First-principles data

formula & space group & case & functional & remark & vacuum work function [eV] & experiment \\
\hline
face-centered cubic palladium & - & (111) surface plane, thickness t = 13.4 Å & r2SCAN+SOC & - & 5.24 & work function 5.67 eV ((111) face, from a review of measurements) \\
Mo₂SiGe & P2₁, #4 & (100) surface plane, thickness t = 14.8 Å & DFT (PBE) & - & 4.29 & - \\
ZrHfN & Cmmm, #65 & (100) surface plane, thickness t = 15.0 Å & DFT (r2SCAN) & - & 3.57 & - \\
Al₂Ru₄NbTi & R-3m, #166 & (10-10) surface plane, thickness t = 3.7 Å & DFT (r2SCAN) & - & 4.24 & - \\
IrAl3 & Pm-3m & (111) surface, 8.9 Å film & DFT (PBEsol) & - & 4.48 & - \\
L11 CuNi & R-3m, #166 & (11-20) surface plane, thickness t = 7.4 Å & DFT (PBEsol) & - & 4.63 & - \\
nickel trialuminide (NiAl₃) & P2₁/m, #11 & (010) surface plane, thickness t = 4.3 Å & DFT (PBEsol) & - & 4.46 & - \\
ε-dititanium nitride & P4₂/mnm, #136 & (001) surface plane, thickness t = 7.5 Å & DFT-LDA & - & 3.40 & - \\
tungsten digermanide (WGe₂) & I4/mmm, #139 & (110) surface plane, thickness t = 9.4 Å & DFT (PBE) & - & 4.35 & - \\
arsenic telluride (As₂Te₃) & - & S_As defect (3-fold site) in a sheet, with 12.5% sulfur & AM05 & doubtful & 4.41 & - \\
Pt₂GeSi & Pmc2₁, #26 & (010) surface plane, thickness t = 18.3 Å & DFT (PBEsol) & - & 4.63 & - \\
GaInSSe & - & As_Se defect in a sheet, 1 of 9 replaced & BLYP & doubtful & 5.51 & - \\
In₂Sc₃N₅ & - & film, in (100) orientation,, around 9 Å thick, {211} surface in the parent cubic setting, substitutional Y on the outermost Sc sites & DFT (PBE) & - & 3.13 & - \\
Ni₂Pt₂MoTi & Cm, #8 & (010) surface plane, thickness t = 8.2 Å & DFT (PBEsol) & - & 4.47 & - \\
WHfTe₈ & P422, #89 & (100) surface plane, thickness t = 6.5 Å & PW91 & - & 4.67 & - \\
Ni2PAs & P-6m2 & (11-20) surface, 8.7 Å film & rVV10 & - & 5.15 & - \\